DFT results

TPSS gives NaBiTi2O6 (P4mm) a computed width of the largest electronic gap close to EF of 2.489 eV and a computed energy gap between occupied and unoccupied states of 2.489 eV. In experiments on Bi0.5Na0.5TiO3 (rhombohedral perovskite, R3c), the band gap is 3.3 eV.
DFT (r2SCAN) predicts that the point defect S_Te in Ag2TeI4 (I4/m) (site fraction 1/4) has a computed width of the largest electronic gap close to EF of 1.493 eV and a computed energy gap between occupied and unoccupied states of 1.493 eV.
hybrid DFT (HSE06) predicts that Ni substituting for B in CuBS2 (I-42d) (1 in 10) has a computed width of the largest electronic gap close to EF of 1.641 eV, a computed energy gap between occupied and unoccupied states of 0.204 eV, a net spin magnetic moment per cell of 3 Bohr magnetons and a maximum site-projected spin moment of 1.440 Bohr magnetons. When undoped CuBS2 (I-42d) is measured, the band gap is 3.61 eV (powder, UV-Vis diffuse reflectance).
HSE06@PBE predicts that the point defect Rb_Cs⁰ in ordered Cs0.5Rb0.5H (P4/mmm) (cell size N_atoms = 32) has a computed width of the largest electronic gap close to EF of 3.234 eV and a computed energy gap between occupied and unoccupied states of 3.234 eV.
r2SCANh gives the point defect F_O (2-fold site) in GdSeO3Cl (Pnma) (site fraction 1/12) (remark: doubtful) a computed width of the largest electronic gap close to EF of 2.196 eV.
hybrid DFT (HSE06) predicts that Na substituting for Li (site 2 of 2) in Li2CoSnS4 (Pc) (1 in 8) has a computed width of the largest electronic gap close to EF of 3.025 eV, a computed energy gap between occupied and unoccupied states of 3.025 eV, a net spin magnetic moment per cell of 12 Bohr magnetons and a maximum site-projected spin moment of 2.595 Bohr magnetons. When undoped Li2CoSnS4 (monoclinic, Pc) is measured, the band gap is 2.42 eV.
HSE06+D3(BJ) predicts that AlPS4 (C2/m) has a computed width of the largest electronic gap close to EF of 2.999 eV and a computed energy gap between occupied and unoccupied states of 2.999 eV.
hybrid DFT (HSE06) predicts that K substituting for Tl in TlSn2Br5 (Fmmm) (1 in 4) has a computed width of the largest electronic gap close to EF of 2.989 eV and a computed energy gap between occupied and unoccupied states of 2.989 eV.